Computed values

Q: What does HSEsol give for LiAl5Sb5I [No. 31]?
A: The ΔEf is -0.40 eV per atom.

Task: estimate the r²SCAN result for HfTi2TaNbC5 [No. 8].
Answer: magnetic moment 0.00 μB/atom

Q: What does r²SCAN give for TaCo2Zn [No. 225]?
A: The magnetic moment is 0.00 μB/atom.

Q: What does r²SCAN give for the (100) surface plane of CaNd2Os3Si9 [No. 42]?
A: The surface energy per unit area is 1.52 J/m2.

Q: What does r²SCAN give for the (102) surface of CaNiN [P42/mmc] (no spin)?
A: The surface energy per unit area is 1.54 J/m2.

Q: What does r²SCAN give for Mg2PaN3 [C2/m]?
A: The volumetric mass density is 7.05 g/cm³, the E_hull (compound itself excluded from the hull) is 50 meV atom⁻¹ and the cohesive energy per atom is 5.40 eV per atom.

Q: What does r²SCAN give for the (0001) surface of WPt3 [R-3m]?
A: The surface energy per unit area is 1.27 J/m2.

Q: What does r²SCAN give for the (10-11) surface of LiRhPd3Zn3 [R-3m] (remark: on the RhPdZn2 side of (10−11), next to Rh)?
A: The activation barrier Ea for dissociative adsorption of CH4(g) calculated with the r2SCAN functional is 0.56 eV, the r2SCAN E_act for CH4_ads dissociation is 0.71 eV and the transition-state energy ETS for dissociative adsorption of CH4 (r²SCAN) is 0.56 eV.

Q: What does r²SCAN+rVV10 give for W2Re3O2N8H5 [No. 8]?
A: The tensile modulus is 152 GPa.

Task: estimate the r²SCAN result for the (113) surface plane of ScFeGa5 [No. 123].
Answer: surface energy per unit area 1.25 J/m2

Q: What does r²SCAN give for Ni13Pd2Al4Si [P4/m]?
A: The volumetric mass density is 8.13 g/cm³, the E_hull (compound itself excluded from the hull) is 33 meV atom⁻¹, the cohesive energy per atom is 4.82 eV per atom and the electronic density of states at the Fermi level N(EF) is 0.61 per eV per atom.

Task: estimate the HSE06 result for AlSi2As [No. 122].
Answer: calculated VBM–CBM gap 1.05 eV

Task: estimate the r²SCAN result for the (100) surface of Si3O6S [P1].
Answer: surface energy per unit area 1.52 J/m2

Q: What does r²SCAN+rVV10 give for Bi2O3(SeO4) [No. 14]?
A: The magnetisation μ0M is 0.00 T.

In experiments on BaMn2P2 (I4/mmm), the volume is 21.29 Å³/atom (diffraction).
Q: What does r²SCAN give for BaMn2P2 [No. 139]?
A: The atomic volume is 21.3 A^3/atom.

Q: What does learned potential, on a structure that it relaxed and DFT didn't give for the (001) surface plane of Nb7Pd4Pt12Au4 [No. 8] (slab: large)?
A: The H adsorption energy from a machine-learned potential (geometry optimized with that potential, not DFT) is -0.34 eV, the ML-potential ΔE_ads(OH) on the ML-relaxed, not DFT-relaxed, structure is 0.85 eV and the E_ads(H) − E_ads(OH) (ML potential energies and geometry, not DFT-relaxed) is -1.20 eV.

Task: estimate the r²SCAN+rVV10 result for RbGaC9Te2 [No. 69].
Answer: calculated VBM–CBM gap 0.00 eV

Task: estimate the r²SCAN result for Y3IrS6 [Ia-3].
Answer: volumetric mass density 4.65 g/cm³, E_hull (compound itself excluded from the hull) 168 meV atom⁻¹ and cohesive energy per atom 5.49 eV per atom

Q: What does r²SCAN give for HgPb3 [No. 221]?
A: The volumetric mass density is 11.61 g/cm³, the E_hull (compound itself excluded from the hull) is 22 meV atom⁻¹, the cohesive energy per atom is 2.21 eV per atom and the electronic density of states at the Fermi level N(EF) is 0.46 per eV per atom.

Q: What does r²SCAN+rVV10 give for Na18LiSr2Mg19RhBi19 [No. 1]?
A: The incompressibility is 28 GPa.

Task: estimate the r²SCAN result for the (211) surface plane of Cu2AlBTe4 [No. 82] (remark: may be polar).
Answer: surface energy per unit area 0.49 J/m2

Q: What does r²SCAN give for CuMnS2 [No. 8]?
A: The magnetic moment is 1.00 μB/atom.

Task: estimate the HSE06 result for Cu2Ga2TeS3 [No. 5].
Answer: calculated VBM–CBM gap 1.77 eV

Task: estimate the r²SCANh result for Sr4La2Bi2Mg3NiTa2Sb2O24 [P-1] (remark: the magnetic order is undecided).
Answer: magnetic moment 0.05 μB/atom